| compound | space group | system | experimental value | functional | remark | result |
|---|---|---|---|---|---|---|
| HfPdSi | Pnma | (010) surface, 5.8 Å film | - | PBE | doubtful: it includes the strain energy of another functional's geometry | surface energy γ 2.34 J m-2 |
| white tin (tin) | - | - | volume = 27.05 Å³/atom (diffraction) | vdW-DF-cx | - | V/N 28.0 Å³/atom |
| SnSi9 | R3m, no. 160 | Sb-for-Sn substitution, 1 out of 4 | - | r2SCAN+rVV10 | - | theoretical largest gap near EF 0.372 eV; theoretical HOMO-LUMO energy gap ΔEHL 0.000 eV |
| Li2GaAlO4 | C2/m, no. 12 | - | - | PBE | - | theoretical largest gap near EF 4.809 eV; theoretical HOMO-LUMO energy gap ΔEHL 4.809 eV |
| ZrSn2S6 | C2/m, no. 12 | atomically thin sheet, 1 monolayer | - | LDA | - | E_vac − E_VBM 6.80 eV |
| Hf2CN | P4/mmm, no. 123 | (110) facet, 9.1-Å-thick slab | - | PBE | - | mean density of states in a window of roughly ±0.2 eV centred on EF 0.181 states/eV per atom |
| SiGeO4 | I41md, no. 109 | - | - | r²SCAN | - | theoretical smallest direct gap 3.929 eV |
| hcp ruthenium | P63/mmc, no. 194 | - | - | LDA (VWN) | - | mean density of states in a window of roughly ±0.2 eV centred on EF 0.792 states/eV per atom |